DFT results

At the GGA-PBEsol level, InGaAlP3 (space group P3m1) (-2% (0001) biaxial strain) shows a cell length a of 3.873 Å, a lattice parameter c of 9.831 Å, a theoretical density of 3.959 g cm⁻³, a mean NN distance of 2.374 Å, a smallest first-neighbour distance of gallium of 2.359 Å and a longest Ga–neighbour distance in the first coordination sphere of 2.368 Å. At the rev-vdW-DF2 level, PbGePBr (space group Pmn2_1) shows a longest P–neighbour distance in the first coordination sphere of 2.449 Å. At the r2SCAN meta-GGA level, Li3Mn3AgO6 (space group P1) shows a net magnetization of 0.0 μ_B/atom. According to HSE06@PBE, W3MoSe6Te2 (space group P3m1) has a calculated direct band gap of 1.757 eV. According to RPBE, AgYS2 (space group R-3m) (remark: doubtful) has a hole conductivity effective mass (directional harmonic mean) of 0.630 m_0. At the PET-OMAD-S (machine-learned potential) level, cubic Laves phase ScAl2 shows a formation energy of -0.5 eV atom⁻¹. In the lab, it shows a formation enthalpy of -141.6 kJ/mol (reaction calorimetry). At the PBE+D4 level, CuAgCl2 (space group P-4m2) (at 1 GPa) (remark: doubtful: the gap is so narrow that the bands may be crossed or inverted) shows a calculated direct band gap of 0.136 eV. At the DFT-LDA level, PtNiCu2Al4 (space group Pmmm) (-3% (001) biaxial strain) shows a DOS within ~0.2 eV of E_F of 0.271 states/eV per atom. According to GGA-PBEsol, spinel zinc thiochromite (space group Fd-3m) (fixed ZnAl2S4 cell) has a DOS within ~0.4 eV of E_F of 0.203 states/eV per atom, a degree of spin polarisation around E_F of 90.62 % and a maximum spin magnetic moment on a single atom of 2.868 Bohr magnetons. According to GGA-PBEsol, Cd4MgSe2Te3 (space group Imm2) has a volume per atom of 32 Å³/atom. According to rev-vdW-DF2, Nb3MoSe8 (space group Pmm2) has a theoretical density of 6.455 g cm⁻³, a mean NN distance of 2.582 Å, a cell length a of 3.417 Å, a unit-cell parameter b of 12.79 Å, a lattice parameter c of 5.923 Å and a mean bond length between the Nb site and its 6 nearest neighbours of 2.599 Å. According to r2SCAN meta-GGA, rock-salt indium arsenide has a DOS within ~0.2 eV of E_F of 0.545 states/eV per atom and a mean magnitude of the group velocity on the Fermi surface of 7.964 10⁵ m/s. According to PBE0@PBE, Pb4Nb2O9 (space group P-3m1) (at 2 GPa) has a calculated band-gap energy of 4.0 eV. According to GGA-PBEsol, AlB2P2As (space group P3m1) (+2% (10-10) biaxial strain) has a lattice parameter c of 9.160 Å, a theoretical density of 3.444 g cm⁻³, a mean NN distance of 2.086 Å, a smallest first-neighbour distance of aluminum of 2.376 Å, a longest Al–neighbour distance in the first coordination sphere of 2.418 Å and a strain along the (10-10) plane normal of -1.210 %. At the GGA-PBEsol level, Mn2PtNi9 (space group P4/mmm) shows a theoretical density of 10.37 g cm⁻³, a mean NN distance of 2.483 Å, a cell length a of 3.541 Å, a lattice parameter c of 10.64 Å and a mean bond length between the Mn site and its 12 nearest neighbours of 2.489 Å. According to GGA-PBE, Z phase (NbCrN) (-0.5% (001) biaxial strain) has a volume per atom of 11 Å³/atom. As measured, unstrained NbCrN (P4/nmm) has a volume of 11.36 Å³/atom (diffraction). At the EAM (force field) level, PdNi2 (space group P-3m1) (remark: without LO-TO splitting) shows a highest Γ-point phonon frequency of 259 cm⁻¹. At the PBE+U level, cubic barium titanate (space group Pm-3m) shows a volume per atom of 13 Å³/atom. In experiments on it, the volume is 12.86 Å³/atom (diffraction). At the PET-OMAD-S (machine-learned potential) level, C15 Mg2La (space group Fd-3m) shows a c11 of 54.43 GPa, a c12 of 24.49 GPa and a c44 of -1.03 GPa. According to GGA-PBE, Na2MnCl4 (space group Pbam) (AFM, alternating (010) planes) has a theoretical density of 2.496 g cm⁻³ and a mean NN distance of 2.619 Å. As measured, Na2MnCl4 (Sr2PbO4 type, Pbam) has a density of 2.54 g/cm³ (single crystal, X-ray density). According to DFT-LDA, Ga3Al2N3As2 (space group R3m) has a formation energy of -0.4 eV atom⁻¹. According to GGA-PBE, rock-salt potassium fluoride (remark: without LO-TO splitting) has a highest Γ-point phonon frequency of 167 cm⁻¹. In the lab, it shows a highest zone-centre phonon of 185.8 cm⁻¹. According to PET-OMat-S (machine-learned potential), NdSn2Pb (space group P4/mmm) has a c44 of 21.42 GPa, a Poisson's ratio (Hill) of 0.377, a longitudinal wave velocity of the polycrystalline aggregate of 2.799 km/s, a S-wave velocity of the polycrystalline material of 1.244 km/s and a Θ_D (elastic) of 137.1 K. At the GGA-PBE level, Ba2SrTi3O9 (space group Pmm2) (-1% uniaxial strain along [010]) shows a longest Ba–neighbour distance in the first coordination sphere of 2.979 Å and a mean strain normal to the load axis of 0.490 %.